First-principles data

Cu3Ti (Pm-3m) was studied in PET-OMat-S (machine-learned potential), where its cell volume per atom equals 13 Å³ per atom.
Within GGA-PBEsol, SnCaBeSiP4 (I-4) is found to have a cell volume per atom of 22 Å³ per atom.
Within MACE-MPA-0 (machine-learned potential), Al2Au2Sr (I4/mmm) is found to have a cell volume per atom of 22 Å³ per atom.
Ni2Y2Te (P-6m2) (under biaxial strain of +2% in the (0001) plane) was studied in HSEsol+SOC, where its cell volume per atom equals 22 Å³ per atom.
Within GGA-PBEsol, MgTe (R3m) (under biaxial strain of -1% in the (0001) plane) is found to have a cell volume per atom of 33 Å³ per atom. Measurements on unstrained MgTe (P63mc) find a volume of 33.00 Å³/atom (diffraction).
CrMgCa2O6 (I4/m) was studied in PET-MAD-S 1.6 (machine-learned potential), where its cell volume per atom equals 11 Å³ per atom.
Within DFT-LDA, PdRuTi4 (P4/mmm) is found to have a cell volume per atom of 15 Å³ per atom.
Al4NP3 (Amm2) was studied in GFN1-xTB (tight binding), where its cell volume per atom equals 19 Å³ per atom.
Within GGA-PBEsol, AlB3N4 (P-43m) (uniaxial [110] strain of -0.5%) is found to have a cell volume per atom of 7 Å³ per atom.
ZnMg3O2S2 (C2) was studied in r²SCAN+rVV10, where its cell volume per atom equals 16 Å³ per atom.
Within rev-vdW-DF2, Au2SbTe (Amm2) (remark: doubtful: it relaxed to a cell whose proportions differ from the given one's by over 8%) is found to have a cell volume per atom of 25 Å³ per atom.
Within MS-PBEl, Y3PdAl3Si2 (P-62m) is found to have a cell volume per atom of 19 Å³ per atom.